Computed values

## Ti3S2Se3Te [P3m1], +3.6% shear deformation between [11-20] and [1-100]
r²SCAN+rVV10 results
D(E) averaged from about 0.2 eV below to about 0.2 eV above EF: 0.295 states/eV per atom
elastic strain energy: 4.341 meV atom⁻¹
shearing stress: 1.690 GPa

## Mg2V2IBr7 [Cm]
PET-OMat-S+D3(BJ) (machine-learned potential) results
remark: not the ground state
volume per atom: 26.5 Å³/atom

## Ba3Pt3Al2ZnIn3 [Cm]
HSE06 results
ΔHf: -0.71 eV atom⁻¹

## Y3Sc2GaN6 [Cmmm]
r2SCAN results
directionally averaged hole effective mass (harmonic mean): 0.325 m_e
shear modulus (VRH average): 127.8 GPa
VRH Young's modulus: 310.0 GPa
Poisson's ratio from the Hill-averaged bulk and shear moduli: 0.213
longitudinal wave velocity of the polycrystalline aggregate: 8.028 km s⁻¹

## Nb2Cr3Mo [R-3m], -1% biaxial strain parallel to (0001)
HSE06 results
remark: without LO-TO splitting
highest optical phonon frequency at Γ: 403 cm⁻¹

## LiC2HO2 [P-1], -1.5% uniaxial strain along [100]
PBEsol results
volume per atom: 9.7 Å³/atom
expt.: unstrained LiC2HO2 (P-1): volume = 9.79 Å³/atom (120 K, diffraction)

## ZrAuCu2 [Pmm2]
PET-MAD-S 1.6 (machine-learned potential) results
remark: doubtful: it relaxed to a cell whose proportions differ from the given one's by over 8%
ΔHf: -0.18 eV atom⁻¹

## LaCo2Ge2 [I4/mmm]
LDA results
volume per atom: 16.2 Å³/atom

## Sr2MgP2 [Cmc2_1]
r2SCAN results
calculated lowest direct band-gap energy E_dir: 1.863 eV

## Ca2MnO3 [Immm]
PBEsol results
largest single-site spin moment (m_max): 4.248 Bohr magnetons

## Cd3ZnSTe3 [R3m], +3% biaxial strain in the (11-20) plane
r2SCAN results
wavenumber of the lowest-lying optical phonon at the Brillouin zone centre (negative if imaginary): 26.44 cm⁻¹

## VRh3 [P6_3/mmc]
r2SCAN results
D(E) averaged from about 0.2 eV below to about 0.2 eV above EF: 0.587 states/eV per atom

## ZnTaVO6 [P1], +3% biaxial strain in the (001) plane, other dimensions held
PBEsol results
static relative permittivity: 19.3

## kotulskite (PdTe), -2.25% axial strain in the [0001] direction
HISS results
wavenumber of the lowest-lying optical phonon at the Brillouin zone centre (negative if imaginary): 72.62 cm⁻¹

## Ga2TeS [C2/m]
r²SCAN+D3(BJ) results
electron band mass: 0.31 m_e

## Au6LiAg [Cmmm], +1.5% axial strain in the [010] direction
BEEF-vdW results
D(E) averaged from about 0.2 eV below to about 0.2 eV above EF: 0.303 states/eV per atom
elastic strain energy: 0.486 meV atom⁻¹
axial stress under uniaxial loading (tensile positive): 0.587 GPa

## Mg2SeBr2 [P-3m1]
TM results
calculated E_gap: 3.24 eV

## Ta2AuAl [P4/mmm]
PBEsol results
ρ × λ (directional average): 12.38 10⁻¹⁶ Ω m²
ρ0λ within the basal plane: 9.160 10⁻¹⁶ Ω m²
c-axis resistivity scaling figure of merit (ρ0λ): 41.53 10⁻¹⁶ Ω m²
Poisson's ratio from the Hill-averaged bulk and shear moduli: 0.319
longitudinal wave velocity of the polycrystalline aggregate: 4.478 km s⁻¹
S-wave velocity of the polycrystalline material: 2.308 km s⁻¹

## 6H-ZnS [P63mc], at 1.5 GPa
r2SCAN results
ΔV/V: -1.814 %

## ZrAuAl2 [P4/mmm]
PET-OMAD-S (machine-learned potential) results
wavenumber of the lowest-lying optical phonon at the Brillouin zone centre (negative if imaginary): 90.91 cm⁻¹

## InGaAlN3 [Pmm2]
r2SCAN results
directionally averaged hole effective mass (harmonic mean): 0.839 m_e

## HfZrZn [P63/mmc], on the lattice of HfZrAl
r2SCAN results
D(E) averaged from about 0.2 eV below to about 0.2 eV above EF: 1.228 states/eV per atom
direction-averaged ωp: 3.793 eV
in-plane Drude plasma frequency: 3.317 eV
unscreened plasma frequency along c: 4.599 eV
ρ × λ (directional average): 11.12 10⁻¹⁶ Ω m²
ρ0λ within the basal plane: 13.97 10⁻¹⁶ Ω m²

## ZrGeO4 [I4_1/a]
PBEsol results
wavenumber of the lowest-lying optical phonon at the Brillouin zone centre (negative if imaginary): 159.3 cm⁻¹
average lattice thermal conductivity at 300 K: 11.34 W/mK
κ_lat ⊥ c at 300 K: 12.68 W/mK
κL along the c axis at 300 K: 8.672 W/mK
isotopically pure lattice thermal conductivity κ_pure at 300 K, averaged over x, y and z: 11.55 W/mK

## HfMoS3Te [P3m1], cell parameters taken from TiMoS3Te
r²SCAN+rVV10 results
⟨dNN⟩: 2.509 Å
average distance from the Hf site to its 6 nearest neighbors: 2.508 Å